Compound & Space group & System & measured & Method & Computed band gap [eV] \\
\hline
Sn3S4Se2 & P3m1 & - & - & HSE06+D3(BJ) & 1.6 \\
rhombohedral Sr2AgO2Cl & No. 166 & - & - & DFT-PBEsol & 2.9 \\
rhombohedral MgAl2GeO6 & No. 146 & - & - & r²SCAN+D3(BJ)-ATM & 5.3 \\
orthorhombic Rb4HCl3 & No. 65 & under an applied pressure of 2 GPa & - & DFT-PBEsol & 3.9 \\
rhombohedral Ga2Al5As2Sb5 & No. 160 & - & - & Hartree-Fock & 6.1 \\
tetragonal In2AlGaSe4 & No. 121 & cell parameters taken from In2AlGaTe4 & - & BEEF-vdW & 0.5 \\
trigonal Hf2ZrCN2 & No. 156 & +3% strain applied along the [11-20] axis & - & optB86b-vdW & 0.0 \\
trigonal Mg2Cd2S3Se & No. 156 & - & - & evGW@r²SCAN & 3.0 \\
AlGeTe3 & P-31m & on the lattice of AlSiTe3 & - & DFT (LDA) & 0.8 \\
rhombohedral GaBAs2 & No. 160 & +1% biaxial strain parallel to (10-10), zero out-of-plane strain & - & SOGGA11-X & 2.6 \\
rhombohedral ZnCd4S2Te3 & No. 160 & - & - & DFT-HSE06 & 0.9 \\
Pb3Hg3SeTe5 & Pmm2 & - & - & OFR2 & 0.4 \\
rhombohedral LaFClI & No. 160 & - & - & HISS & 4.5 \\
MgZn2O3 & I4/mmm & +2.25% biaxial strain in the (001) plane, other dimensions held & MgZn2O3 (alloy, P63mc): band gap 3.99 eV (film, optical transmission) & DD-RSH-CAM & 4.4 \\
tetragonal PdPb2 & No. 140 & cell parameters taken from PdIn2 & unstrained PdPb2 (C16, I4/mcm): band gap 0 eV (a metal, no gap) & DFT-HSE06 & 0.0 \\
hexagonal GaBNAs & No. 187 & (0001) in-plane biaxial strain of +0.5% & - & evGW@r²SCAN & 0.4 \\